DFT results

Q: What does DFT (PBEsol) give for InSb (P4/nmm)?
A: The volume per atom is 28 Å³/atom.
Experimentally, InSb (F-43m) has a volume of 34.12 Å³/atom (diffraction).